Within r2SCAN, Sc7Hg4B12 in R-3m is found to have a mass per unit volume of 7.10 g cm⁻³, a decomposition energy ΔE_d (compound minus competing phases) of 26 meV atom⁻¹, a cohesive energy of the solid of 5.27 eV/atom and an electronic density of states at the Fermi level N(E_F) of 0.35 per eV per atom. In the lab, ZnV2O6 (C2/m) shows a band gap of 2.09 eV (powder, diffuse reflectance). Within HSE06, brannerite-type ZnV2O6 is found to have a calculated E_gap of 3.82 eV. Within r2SCAN, for its lowest face, Y3Pd20Ge6 (yttrium palladium germanide) in #225 is found to have a surface energy of 1.19 J/m^2 and a work function Φ of 4.64 eV. Within r2SCAN, the Ni-Hg-Pb compound NiHg3Pb in #166 is found to have a shear modulus of elasticity of 20 GPa and an elastic modulus (E) of 54 GPa. Within r2SCAN, Ge2 Mn3 O10 in #8 (remark: the magnetic order is undecided) is found to have a max. atomic moment of 2.54 Bohr magnetons, a saturation magnetization of 0.19 T and an energy of the lowest non-ferromagnetic order relative to the ferromagnetic state of -13.8 meV per magnetic atom. PbI2 (lead iodide) in #227 was studied in r2SCAN+rVV10, where its net spin moment equals 0.00 μB/atom. Within r2SCAN, the (20-1) facet of Ba-Cu-Ag compound Ba3CuAg in #12 is found to have a r2SCAN molecular adsorption energy of NH3 of -0.54 eV. The Be_Al defect in ordered AgAlTe1.5S0.5 in #5 was studied in a hydrogen-like model (on r2SCAN+rVV10's band mass) (remark: a hydrogen-like estimate), where its deepest defect level measured from the nearest band edge equals 0.07 eV and its acceptor energy level E_A measured from the top of the valence band equals 0.07 eV. Within r2SCAN, Al3 H1 O5 in #5 (no spin) is found to have a ΔH_f of -2.92 eV/atom. Within r2SCAN, the Sc-Co-Bi compound Sc12Co6Bi in #204 is found to have a bulk elastic modulus of 83 GPa. Within r2SCAN, the (001) facet of Mn-Fe-Co-Al compound MnFe6Co4Al in #129 is found to have a specific surface energy of 2.30 J/m^2. Within r2SCAN, B2 Mo4 Si1 in #65 is found to have a ΔH_f of -0.34 eV/atom. Within r2SCAN, the (210) facet of Mo2ZnSi2 (molybdenum zinc silicide) in #127 is found to have a specific surface energy of 1.97 J/m^2. Within r2SCAN, NiS (nickel sulfide) in #84 (slab: large) (remark: −1.30 eV on another face) is found to have a r²SCAN ΔE_ads(S) of -0.23 eV. Within r2SCAN, the (10-17) facet of NaBiS2 (sodium bismuth sulfide) in #166 is found to have a specific surface energy of 0.38 J/m^2. The V_Ba^0 defect in Ba2PdH4 (barium palladium hydride) in #14 (Ba-rich) was studied in r2SCAN+rVV10, where its E_f equals 3.48 eV.